crystal	case	method	calculated widest gap near the Fermi level [eV]	calculated gap between filled and empty levels [eV]	observed
chalcopyrite AgAlS2	lead-for-silver substitution, substituted fraction x = 1/8	HSE06 hybrid DFT	2.421	0.000	undoped AgAlS2 (I-42d): band gap 3.13 eV (single crystal, room-temperature gap)